{"formula": "orthorhombic BiLi2Rb4Sb", "sg": "No. 38", "xc": "evGW0@PBEsol", "theoretical smallest direct gap [eV]": 1.386}
{"formula": "rhombohedral GaIn4P2Sb3", "sg": "No. 160", "case": "(0001) in-plane biaxial strain of +2.4%, no out-of-plane cell relaxation", "xc": "PBE0-1/3", "theoretical smallest direct gap [eV]": 0.900, "energy relative to the unstrained cell [meV/atom]": 14.05, "mean in-plane stress, positive in tension [GPa]": 3.012}
{"formula": "cubic Cs2H6Pd", "sg": "No. 225", "xc": "HSE03", "theoretical smallest direct gap [eV]": 4.157}
{"formula": "BaF2", "sg": "P63/mmc", "xc": "DFT-HSE06", "theoretical smallest direct gap [eV]": 8.171, "expt.": "BaF2 (Fm-3m): smallest direct gap = 11.0 eV (far-UV reflectance)"}
{"formula": "ZrMo2O8", "sg": "Pmn21", "xc": "optB88-vdW", "theoretical smallest direct gap [eV]": 3.264}
{"formula": "tetragonal Ag2CuPS4", "sg": "No. 82", "xc": "DFT (LDA)", "theoretical smallest direct gap [eV]": 1.306}
{"formula": "ferroelectric lithium metaniobate", "sg": "No. 161", "xc": "QSGW", "theoretical smallest direct gap [eV]": 6.308, "expt.": "smallest direct gap = 4.12 eV (optical absorption)"}
{"formula": "monoclinic Mg2Pb2SSeTe2", "sg": "No. 6", "xc": "DFT-HSE06", "theoretical smallest direct gap [eV]": 1.309}
{"formula": "orthorhombic Be2CdS2Se", "sg": "No. 44", "case": "[100] axis strained by +1.6%, remaining dimensions unchanged", "xc": "DD-r²SCANH", "theoretical smallest direct gap [eV]": 3.380}
{"formula": "pyrite-type ruthenium(IV) sulfide", "xc": "TASK", "theoretical smallest direct gap [eV]": 1.280, "expt.": "smallest direct gap = 1.85 eV"}
{"formula": "cubic SnSr2", "sg": "No. 225", "case": "under 8 GPa pressure", "xc": "DFT-HSE06", "theoretical smallest direct gap [eV]": 0.615}
{"formula": "Be3ZnSe4", "sg": "P-43m", "case": "+1.5% biaxial strain in the (110) plane", "xc": "DFT-r2SCAN", "theoretical smallest direct gap [eV]": 3.085}
{"formula": "rhombohedral CaO6SnY2", "sg": "No. 146", "case": "(10-10) plane strained biaxially by +4.5%", "xc": "B3PW91", "theoretical smallest direct gap [eV]": 5.296}
{"formula": "rhombohedral SiP (silicon monophosphide)", "sg": "No. 160", "xc": "M06-SX", "theoretical smallest direct gap [eV]": 2.821, "expt.": "SiP (Cmc21): band gap = 1.71 eV"}
{"formula": "cubic YNbO4 (yttrium orthoniobate)", "sg": "No. 216", "xc": "PBEsol+D3(BJ)-ATM", "theoretical smallest direct gap [eV]": 4.807, "expt.": "YNbO4 (monoclinic fergusonite, C2/c): band gap = 4.56 eV (powder, 300 K, diffuse reflectance)"}
{"formula": "CaClI", "sg": "C2/m", "case": "+3% uniaxial strain along [001]", "xc": "GW (G0W0@HSE06)", "remark": "doubtful: the step to a band edge, which was taken from another method's bands, may not hold here", "theoretical smallest direct gap [eV]": 6.502}
{"formula": "trigonal C4Hf2SnTi", "sg": "No. 156", "xc": "B3LYP", "theoretical smallest direct gap [eV]": 2.456}
{"formula": "tetragonal BeIn2N4Si", "sg": "No. 121", "xc": "MS2", "theoretical smallest direct gap [eV]": 1.448}
{"formula": "tetragonal GaInS4Zn", "sg": "No. 82", "case": "at the lattice parameters of ZnInGaSe4", "xc": "DD-RSH-CAM", "theoretical smallest direct gap [eV]": 2.892}
{"formula": "orthorhombic AlAs3Ga3P", "sg": "No. 25", "case": "(001) in-plane biaxial strain of +3%, no out-of-plane cell relaxation", "xc": "DD-r²SCANH", "theoretical smallest direct gap [eV]": 1.454}
{"formula": "K2CdSnS4", "sg": "I-42m", "case": "+1% biaxial strain in the (110) plane", "xc": "DFT-HSE06", "theoretical smallest direct gap [eV]": 3.146}
{"formula": "orthorhombic ordered Mg0.5Zn0.5O", "sg": "No. 65", "case": "under 1.5 GPa pressure", "xc": "DFT-HSE06", "theoretical smallest direct gap [eV]": 3.814, "expt.": "Mg0.5Zn0.5O (alloy, P63mc): band gap = 4.5 eV (film)"}
{"formula": "PbCdSn2Se4", "sg": "C2/m", "case": "+3% biaxial strain in the (010) plane, other dimensions held", "xc": "DFT-HSE06", "theoretical smallest direct gap [eV]": 1.233, "energy relative to the unstrained cell [meV/atom]": 13.38, "mean in-plane stress, positive in tension [GPa]": 2.237}
{"formula": "CaO2", "sg": "Cmcm", "case": "on the lattice of SrO2", "xc": "DFT-PBEsol", "theoretical smallest direct gap [eV]": 2.761}